Volume, by material and method

SrGaSiH (P3m1)
- calculated, DFT-PBEsol: 18.08 Å³/atom
- calculated, PET-MAD-S 1.6 (machine-learned potential): 18.66 Å³/atom
- calculated, DFT (LDA): 17.43 Å³/atom
- calculated, DFT-PBE: 19.12 Å³/atom
- calculated, DFT (r2SCAN): 18.73 Å³/atom
- lab: 19.00 Å³/atom (diffraction)

UNiGa (P-62m)
- calculated, DFT-PBEsol: 16.24 Å³/atom
- calculated, DFT (r2SCAN): 17.33 Å³/atom
- calculated, SevenNet-l3i5 (machine-learned potential): 17.04 Å³/atom
- lab: 17.32 Å³/atom (diffraction)

Na2SrCoV2O8 (P21/c)
- calculated, r2SCAN+U: 12.74 Å³/atom
- lab: 12.87 Å³/atom (293 K, diffraction)

Mg2Rh5GeB2 (P4/mbm)
- calculated, DFT-PBE: 12.94 Å³/atom
- calculated, DFT (r2SCAN): 12.67 Å³/atom
- lab: 12.61 Å³/atom (diffraction)